When a freestanding sheet of Mo3S4Te2 (uniaxially strained by +1.6% along a shortest lattice vector) is calculated with GLLB-SC, the theoretical energy gap is 2.0 eV.
When SiCO4 (C2221, No. 20) (under uniaxial strain of -3.6% in the [001] direction) is calculated with DFT-HSE06, the theoretical energy gap is 8.6 eV.
We ran HSE06@PBE on NaLaSn2O6 (I-42m, No. 121) and found that its theoretical energy gap is 3.2 eV.
When Si2CO6 (C2) (at 5 GPa) is calculated with HSE06@PBE, the theoretical energy gap is 8.5 eV.
When Bi2Al4O9 (Pbam) is calculated with HSE06@PBE, the theoretical energy gap is 4.0 eV.
When cubic perovskite KZnF3 (Pm-3m, No. 221) is calculated with DFT-PBE, the theoretical energy gap is 3.7 eV.
We ran DFT-PBEsol on PdSeS (Pca21, No. 29) ([010], [001] shear strain component = +3.38%) and found that its theoretical energy gap is 0.0 eV. Measurements on unstrained PdSeS (PdS2 type) find a band gap of 0.65 eV.
We ran DFT-PBEsol on Na2Li2Ta3NbO12 (R3, No. 146) and found that its theoretical energy gap is 3.2 eV.
When LiMg6InO8 (P4/mmm, No. 123) (in the unit cell of LiMg6GaO8) is calculated with mBJ, the theoretical energy gap is 4.2 eV.
When BePb4SSe4 (I4mm, No. 107) is calculated with B3LYP, the theoretical energy gap is 1.3 eV.
When Ga2PAs (P3m1, No. 156) is calculated with revPBE, the theoretical energy gap is 0.6 eV. As measured, Ga2PAs (alloy, F-43m) has a band gap of 2.0 eV (300 K).
We ran DFT (LDA) on ScCoTeSe (P3m1) and found that its theoretical energy gap is 0.0 eV.
When α-quartz GeO2 (P3221) is calculated with PBE+D2, the theoretical energy gap is 3.5 eV. As measured, GeO2 (P3221) has a band gap of 6.6 eV (hexagonal, quartz type).
When HfTiSn3S5Se5 (P3m1, No. 156) ((0001) in-plane biaxial strain of -2.25%, no out-of-plane cell relaxation) is calculated with PBE0, the theoretical energy gap is 1.1 eV.
We ran DFT (LDA) on Hf4SSe7 (P3m1, No. 156) (biaxial ε∥ = +1%, (0001) plane) and found that its theoretical energy gap is 0.2 eV.
We ran GW (G0W0 from PBE) on cubic SrSnO3 (Pm-3m) (+2% uniaxial strain along [111]) and found that its theoretical energy gap is 2.2 eV. Measurements on unstrained SrSnO3 (Pnma) find a band gap of 4.1 eV.